ε-W2C / PET-OMAD-S (machine-learned potential) / atomic volume 12.4 Å³ per atom
AlGa2As3 (#8) / PW91 / CBM effective mass 0.04 m_e
InAlN2 (P3m1), +3% uniaxial strain along [0001] / MACE-MPA-0 (machine-learned potential) / atomic volume 13.4 Å³ per atom
TiO2 (#152), -1% uniaxial deformation along [0001] / Buckingham (force field) / atomic volume 21.4 Å³ per atom [expt.: unstrained TiO2 (P42/mnm): volume = 10.39 Å³/atom (diffraction)]
ZnGeCS (#25) / DFT-PBEsol / minimum optical phonon frequency ω_min at the Γ point (imaginary modes negative) 129.6 cm⁻¹
Zn2PCl (#156) / MACE-MPA-0+D3(BJ) (machine-learned potential) / formation energy from the elements -0.47 eV/atom
Sn2CGe (#156), at 8 gigapascals / WC / N(E) within ~0.2 eV of E_F 0.239 states/eV per atom
Mg3SnO4, sheet / DFT-PBE / average nearest-neighbor distance 2.044 Å / thickness between the outermost atoms 4.368 Å / cell parameter a 3.739 Å / b-axis length 4.128 Å / mean bond length between the Mg site and its 5 nearest neighbours 2.103 Å